First-principles data

When K2AuCuTe2 (potassium gold copper telluride) (space group C2/m) is calculated with TASK, the calculated band gap is 2.1 eV.
When NiGe (nickel germanide) (space group C2/m) ((001)-plane biaxial strain: +1.5%, cell clamped out of plane) is calculated with r²SCAN, the mean distance to the nearest neighbour is 2.424 Å, the shortest distance from Ge to its first shell of neighbours is 2.399 Å and the longest distance from Ge to its first shell of neighbours is 2.530 Å.
We ran PET-OMat-S (machine-learned potential) on CFe2Ge2LaY (space group Cm) (+0.5% axial strain in the [100] direction) and found that its energy relative to the unstrained cell is 0.258 meV/atom and its uniaxial stress, positive in tension is 0.954 GPa.
When CdScSbS (space group R3m) is calculated with WC (remark: doubtful: the gap is so narrow that the bands may be inverted), the electron effective mass is 0.21 electron masses.
When TcCuF6 (technetium copper fluoride) (space group R-3) (-1.5% (0001) biaxial strain) is calculated with r²SCAN, the volume is 12 Å³ per atom.
When Se2Te (space group P4_12_12) is calculated with r²SCAN+D3(BJ), the volume is 30 Å³ per atom.
When SrBaHf2O6 (strontium barium hafnium oxide) (space group P4/mmm) is calculated with PBEsol, the formation energy is -3.5 eV per atom.
We ran r²SCAN on intermetallic Ti2Cu3 (space group I4/mmm) (sheared by +2.25% between the [001] and [100] axes) and found that its density of states within about 0.2 eV of the Fermi level is 0.537 states/eV per atom, its spin polarisation near the Fermi level is -18.11 % and its largest spin moment on one atom is 0.515 μB.
Experiment gives CO2 (Pa-3) at ambient pressure a volume of 14.82 Å³/atom (150 K, diffraction). When CO2 (space group P42/mnm) (at 4 GPa) is calculated with HSE06+D3, the volume is 12 Å³ per atom.
When Sr3Ca3Si10 (strontium calcium silicide) (space group C2) is calculated with HSE06, the volume is 23 Å³ per atom.
When Mg2ZnAs2 (magnesium zinc arsenide) (space group Ibam) is calculated with vdW-DF2 (remark: doubtful: it includes the strain energy of another functional's geometry), the formation energy is -0.4 eV per atom.
When Ge13SiSn2 (space group P3m1) is calculated with r²SCAN+rVV10, the calculated band gap is 0.0 eV.
We ran r²SCAN on intermetallic Hf8NiAg3 (space group P4/mmm) and found that its volume is 20 Å³ per atom.
We ran rev-vdW-DF2 on filled skutterudite LaRu4Sb12 and found that its density of states within about 0.4 eV of the Fermi level is 0.587 states/eV per atom.
We ran HSE12 on ClH3Si (space group Cmc2_1) (remark: doubtful) and found that its hole mass (harmonic mean over directions) is 1.713 m_e.
When Ni2Ag2In5Bi (space group P3m1) (+3% biaxial strain in the (0001) plane, other dimensions held) is calculated with PBEsol, the density of states within about 0.2 eV of the Fermi level is 0.491 states/eV per atom, the energy relative to the unstrained cell is 19.65 meV/atom and the mean in-plane stress, positive in tension is 4.660 GPa.
We ran Stillinger-Weber (force field) on Cd4Hg2SeSTe4 (space group C222) (+1% biaxial strain in the (001) plane, other dimensions held) and found that its energy relative to the unstrained cell is 2.010 meV/atom and its mean in-plane stress, positive in tension is 1.016 GPa.
We ran HSE06 on C2Hf3ScTe2 (space group P-3m1) (P-3m1 ordered phase, 17% dissimilar pairs) and found that its calculated band gap is 0.0 eV.
When Cl2CrF (space group Immm) (-1% (001) biaxial strain) is calculated with r²SCAN+rVV10, the volume is 18 Å³ per atom.
We ran SevenNet-0 (machine-learned potential) on intermetallic MgTiFe4 (space group F-43m) and found that its shear modulus (Hill average) is 62.99 GPa, its Young's modulus (Hill average) is 165.1 GPa, its elastic constant C11 is 210.2 GPa, its elastic constant C12 is 112.5 GPa, its elastic constant C44 is 74.66 GPa and its Poisson's ratio (Hill average) is 0.310.
When B2 PdAl (space group Pm-3m) (+1% uniaxial strain along [111]) is calculated with EAM (force field), the energy relative to the unstrained cell is 0.538 meV/atom and the uniaxial stress, positive in tension is 1.077 GPa.
In the lab, unstrained TiCr2 (P63/mmc) shows a volume of 14.05 Å³/atom (diffraction). We ran PBEsol on TiCr2 (space group Fd-3m) (-2.4% uniaxial strain along [111]) and found that its volume is 13 Å³ per atom.
When Cd3GeS3Te (space group Amm2) is calculated with PBEsol, the formation energy is -0.4 eV per atom.
We ran HSE06 on Al2As3B4PSb2 (space group Cm) (+3% axial strain in the [010] direction) and found that its electron effective mass is 0.33 electron masses.